Computed values

## 15R-ZnS (11-20) surface [R3m], 5.7 Å thick film
DFT-r2SCAN results
ionization potential: 6.4 eV
experiment: ZnS (phase not stated): ionisation energy = 7.5 eV (photothreshold)

## Ga4Al2N3P3 [P3m1], neutral P vacancy defect (site 2 of 3), 36-atom simulation cell
DFT-PBEsol results
mean outward shift of the defect site's first shell of neighbours: -0.429 Å
largest shift of a host atom: 0.543 Å

## Ta3Mo [Fm-3m]
EAM (force field) results
volume: 17 Å³/atom

## ordered Au2As2.5P0.5 [Cm]
PET-OMat-S (machine-learned potential) results
transverse speed of sound in a polycrystal: 1.517 km/s
elastic Debye temperature: 179.6 K

## corundum-type Ti2O3 [R-3c]
DFT-PBEsol results
remark: doubtful
density of states within about 0.2 eV of the Fermi level: 0.426 states/eV per atom

## Pb2LaNbS5O [Pmm2]
DFT-PBE results
remark: doubtful: it includes the strain energy of another functional's geometry
formation energy: -1.2 eV/atom

## o-SiP, ultrathin sheet, 2L
MS2 results
electron affinity: 3.9 eV

## Ti2GeSi3 [P2], Ga substituting for Ge (site 1 of 2), 1 in 6
DFT-r2SCAN results
lattice constant a: 4.838 Å
lattice constant b: 8.329 Å
lattice constant c: 4.934 Å
mean distance from the doped site to its 10 nearest neighbours: 2.705 Å
change in volume per atom: 0.149 %

## ilmenite-type NaNbO3 [R-3], neutral Na vacancy, 40-atom cell
DFT-PBEsol results
mean outward shift of the defect site's first shell of neighbours: 0.065 Å
largest shift of a host atom: 0.161 Å

## ordered HfTa1.5Nb0.5N3 [P-6m2], neutral Ta antisite on the Hf site, 48-atom supercell, referenced to the pure elements
PET-OMat-S (machine-learned potential) results
formation energy: 1.4 eV

## ordered W0.5Mo0.5S1.5Se0.5 [Cm], ultrathin sheet, 1-layer-thick film
DFT (LDA) results
remark: doubtful
electron affinity: 4.4 eV

## Li2AgP [P63/mmc], (0001) surface, 7.7 Å film
DFT-PBE results
mean distance to the nearest neighbour: 2.519 Å
distance between the film's outermost nuclei: 6.130 Å
shortest distance between two atoms: 2.518 Å

## ordered Zr0.75Ti0.25Se2 [Pmm2], ultrathin sheet, 2L
HSE03 results
remark: doubtful: differences from other cells or methods may come from unequal k-meshes, smearings or other settings
calculated band gap: 0.9 eV

## θ-Al2O3 [C2/m], neutral O vacancy defect (site 2 of 3), O-rich limit, 30-atom supercell
MACE-MPA-0+D3(BJ) (machine-learned potential) results
formation energy: 8.1 eV

## ceria (CeO2) [Fm-3m], (111) surface, 6.3 Å film
DFT-PBEsol results
remark: doubtful: it includes the strain energy of another functional's geometry
surface energy: 0.9 J/m2
experiment: CeO2 (Fm-3m): mean surface energy = 0.86 J/m² (surface enthalpy, hydrated surface, averaged over facets, calorimetry on nanoparticles)

## In [I4/mmm], (110) surface, 14.6 Å film
DFT-PBE results
calculated band gap: 0.0 eV
experiment: bulk In (I4/mmm): band gap = 0 eV (a metal, no gap)

## Ge2SbInS5 [P3m1], ultrathin sheet, 1-layer-thick film
r²SCAN+SOC results
calculated smallest direct gap: 0.969 eV

## body-centered cubic Sr (0 0 1) surface, 11.7 Å thick film
r²SCAN+rVV10 results
calculated band gap: 0.0 eV
experiment: bulk Sr (phase not stated): band gap = 0 eV (metallic, no gap)

## SrAlGe [P-6m2], (11-20) surface, 10.7 Å film
DFT-PBEsol results
density of states within about 0.2 eV of the Fermi level: 0.453 states/eV per atom

## Ni2PClBr2 [Pmm2], ultrathin sheet, 1-layer-thick film
DFT (LDA) results
density of states within about 0.2 eV of the Fermi level: 0.437 states/eV per atom
spin polarisation near the Fermi level: -7.78 %
largest spin moment on one atom: 0.716 μB

## Ta (1 1 0) surface [Im-3m], 9.3 Å thick film
DFT (LDA) results
density of states within about 0.2 eV of the Fermi level: 1.326 states/eV per atom

## CuPt-ordered In0.5Ga0.5P, neutral Ga antisite on the In site, 28-atom simulation cell
DFT-PBEsol results
mean outward shift of the defect site's first shell of neighbours: -0.140 Å
largest shift of a host atom: 0.148 Å

## chalcopyrite BeSiN2 [I-42d], (110) surface, 7.2 Å film
rSCAN results
electron affinity: 3.6 eV

## HfSnS4 [Imma], (110) surface, 10.4 Å film
HSE06@PBE results
calculated band gap: 1.9 eV